First-principles data

## Lu$_{2}$O$_{3}$ (lutetium(III) oxide) in #206
an estimate of Ce³⁺'s light (r2SCAN+U ΔSCF and a learned potential's force constants) results
estimated Stokes shift of Ce³⁺: 0.40 eV
estimated width of each of Ce³⁺'s two emission bands at 300 K: 274 meV

## NaGdI$_{4}$ in #10
an estimate of Ce³⁺'s light (PBEsol ΔSCF and a learned potential's force constants) results
estimated Stokes shift of Ce³⁺: 0.22 eV
estimated width of each of Ce³⁺'s two emission bands at 300 K: 181 meV

## KGdO2 in R-3m
an estimate of Ce³⁺'s light (r2SCAN+U ΔSCF and a learned potential's force constants) results
estimated Stokes shift of Ce³⁺: 0.33 eV
estimated width of each of Ce³⁺'s two emission bands at 300 K: 249 meV

## YPO4 in P21/c
an estimate of Ce³⁺'s light (PBEsol ΔSCF and a learned potential's force constants) results
estimated Stokes shift of Ce³⁺: 0.63 eV
estimated width of each of Ce³⁺'s two emission bands at 300 K: 315 meV